DFT results

| Compound | Symmetry | observed | Theory | Remark | Bulk elastic modulus [GPa] |
|---|---|---|---|---|---|
| triclinic C₂BrNO | P1̄ | - | DFT (LDA) | - | 10 |
| cubic GaAgCa₂ | Fm3̄m | - | hybrid DFT (HSE06) | - | 38 |
| MgZn2S3 | P-3m1 | - | DFT-PBEsol | - | 92 |
| tetragonal AgSrSi | I4̄m2 | - | DFT-PBEsol | - | 56 |
| tetragonal CuCdPt₂ | P4/mmm | - | DFT-PBEsol | - | 195 |
| rock-salt HfC | - | bulk modulus = 242 GPa (room-temperature experiment of Brown et al. 1966) | PET-OMAD-S (machine-learned potential) | - | 227 |
| cubic ScLa₃S₄ | Pm3̄m | - | SevenNet-0 (machine-learned potential) | - | 84 |
| Nb3V3Al2 | I4mm | - | PET-OMat-S (machine-learned potential) | - | 149 |
| Zn4SSe2Te | I-42m | - | DFT-PBEsol | - | 64 |
| rhombohedral Au₃Na₂KSbP | R3m | - | SOGGA | - | 34 |
| rhombohedral CuBa₂O₂F | R3̄m | - | PET-OMAD-S (machine-learned potential) | - | 52 |
| tetragonal CuRhTiSi₂ | I4̄m2 | - | DFT-PBEsol | - | 179 |
| hexagonal Nb₂SiC | P6₃/mmc | - | PET-OMAD-S (machine-learned potential) | - | 198 |
| BeMg3Se2Te2 | Pmm2 | - | DFT-PBEsol | - | 47 |
| monoclinic NaK₂RbCl₄ | P2/m | - | PET-MAD-S 1.6 (machine-learned potential) | - | 20 |
| hexagonal Ag₅La | P6/mmm | - | PET-OMat-S (machine-learned potential) | - | 68 |
| ZrSi5N8 | F-43m | - | DFT-PBEsol | - | 270 |
| cubic Fe₄TiHf | F4̄3m | - | DFT-PBEsol | doubtful | 183 |
| monoclinic OsSbS | P2₁/c | - | DFT (r2SCAN) | - | 161 |
| monoclinic AuKCsP | P2₁/m | - | PET-OMat-S (machine-learned potential) | - | 15 |
| LaY3 | Pm-3m | - | DFT-PBEsol | - | 39 |
| tetragonal AlRh₂Mg | P4/mmm | - | hybrid DFT (HSE06) | - | 163 |
| trigonal Y₃Sb₂Se | P3̄m1 | - | PET-OMat-S (machine-learned potential) | - | 62 |
| monoclinic At₂I | C2 | - | r2SCAN+D3(BJ) | - | 11 |
| rhombohedral CuNiIrBa | R3m | - | HISS | - | 88 |
| tetragonal BeMgGe₂As₄ | I4̄ | - | PET-OMAD-S (machine-learned potential) | - | 61 |
| MgCd2Ge3As6 | C2 | - | PET-OMat-S (machine-learned potential) | - | 49 |
| La3As2Bi | P-3m1 | - | DFT (r2SCAN) | - | 62 |
| tetragonal SnCo₈ | I4/mmm | - | PET-OMat-S (machine-learned potential) | - | 162 |
| tetragonal Ga₇As₆Bi | I4̄m2 | - | PET-MAD-S 1.6+D3(BJ) (machine-learned potential) | - | 61 |
| hexagonal Mo₃WS₈ | P6̄m2 | - | PET-OMAD-S+D3(BJ) (machine-learned potential) | - | 81 |
| Ca2LaO3 | P-3m1 | - | MACE-MPA-0 (machine-learned potential) | - | 108 |